Calculated properties

| Compound | Space group | Case | lab value | Functional | Remark | Result |
|---|---|---|---|---|---|---|
| HfTa3Si2 | Fmm2 | neutral missing hafnium atom, 36-atom cell, from the pure elements | - | r2SCAN meta-GGA | - | formation energy 3.61 eV |
| La3Pt2NiIn3 | P31m | neutral Ni interstitial, 27-atom cell, from the pure elements | - | HSE06 hybrid DFT | doubtful: it includes the strain energy of another functional's geometry | formation energy 1.15 eV |
| SnSi3CGe3(0 1 0) slab | Amm2 | 12.3 Å film | - | r2SCAN meta-GGA | - | calculated band gap 0.00 eV |
| InAl2C | P63/mmc | - | - | PET-OMAD-S (machine-learned potential) | - | lowest optical phonon at the zone centre (negative if imaginary) 22.30 cm⁻¹ |
| Gd2Ge2O7 | C2/m | (110) surface, 5.5 Å film | - | r2SCAN meta-GGA | - | ionization energy 6.66 eV |
| CaCu2Zn2 | I4/mmm | - | - | BLYP | doubtful: it includes the strain energy of another functional's geometry | formation energy -0.26 eV/atom |
| MgNi2Ga(1 1 0) slab | P4/mmm | 8.3 Å film | - | HISS+SOC | - | work function 4.29 eV |
| SrAuP(1 0 0) slab | Cmc21 | 12.0 Å film | - | PBEsol+D3(BJ) | - | ionization energy 4.23 eV |
| ordered Ta0.5Nb0.5N | Imm2 | - | - | DFT (PBEsol) | - | lattice constant a 2.887 Å; lattice constant b 2.888 Å; lattice constant c 10.22 Å; density 11.76 g/cm³; mean distance to the nearest neighbour 2.207 Å; shortest distance between two atoms 2.201 Å |
| CuSnBiTe3 | P21/m | (110) surface, 7.7 Å film | - | r2SCAN meta-GGA | - | electron affinity 3.97 eV |
| La2Ni4AgP3 | P-4m2 | neutral nickel interstitial, 30-atom cell | - | SCAN+rVV10 | - | density of states within about 0.4 eV of the Fermi level 0.497 states/eV per atom |
| ScZr5N6 | C2/m | (010) surface, 4.8 Å film | - | SevenNet-l3i5 (machine-learned potential) | - | surface energy 2.54 J/m2 |
| Mg3BN3 | P4/mmm | substitutional cobalt on the boron site, 1 in 8 | - | optB86b-vdW+SOC | doubtful | net spin moment of the cell 0.252 μB; largest spin moment on one atom 1.375 μB; largest orbital moment on one atom, in size 0.014 μB |
| Sn2Pt2SSe7 | Cm | sheet, 2 layers | - | r2SCAN meta-GGA | - | calculated band gap 1.13 eV |
| Sr3Bi2 | R-3 | - | - | r2SCAN meta-GGA | - | formation energy -1.12 eV/atom |
| DyPd2In | Fm-3m | (110) surface, 4.7 Å film | - | DFT (PBEsol) | - | spin polarisation near the Fermi level -83.18 %; largest spin moment on one atom 4.510 μB |
| WCo5Al4 | P4/mmm | - | - | DFT (PBEsol) | - | density of states within about 0.2 eV of the Fermi level 0.474 states/eV per atom; shear modulus (Hill average) 131.6 GPa; Young's modulus (Hill average) 328.2 GPa; elastic constant C11 369.4 GPa; elastic constant C12 134.9 GPa; elastic constant C13 154.4 GPa |
| RhPtGe2(0 1 0) slab | Pmn21 | 16.6 Å film | - | optPBE-vdW | doubtful: it includes the strain energy of another functional's geometry | surface energy 1.85 J/m2 |
| Sc3NiGa3Ge2(10-10) slab | P-62m | 11.4 Å film | - | HSE06 hybrid DFT | - | density of states within about 0.2 eV of the Fermi level 0.190 states/eV per atom |
| inverse perovskite Ba3PbO | Pm-3m | - | a = 5.489 Å (single crystal, 295 K, single-crystal X-ray diffraction) | r2SCAN meta-GGA | - | lattice constant a 5.489 Å; density 6.377 g/cm³; mean distance to the nearest neighbour 2.972 Å; mean distance from Pb to its 12 nearest neighbours 3.881 Å |
| Ca6ZrSe8 | Fm-3m | neutral missing selenium atom (6-fold site), 30-atom cell | - | DFT-LDA | - | net spin moment of the cell 0.000 μB; largest spin moment on one atom 0.000 μB |
| Ba4P2O | Cmce | (110) surface, 6.5 Å film | - | vdW-DF-C09 | - | electron affinity 0.52 eV |
| Hf2Cr3Mn | R-3m | substitutional tantalum on the hafnium site, 1 in 8 | - | HSE06 hybrid DFT | - | density of states within about 0.4 eV of the Fermi level 0.455 states/eV per atom |
| RhSb | Pnma | (001) surface, 15.8 Å film | - | vdW-DF3-opt1 | - | work function 4.75 eV |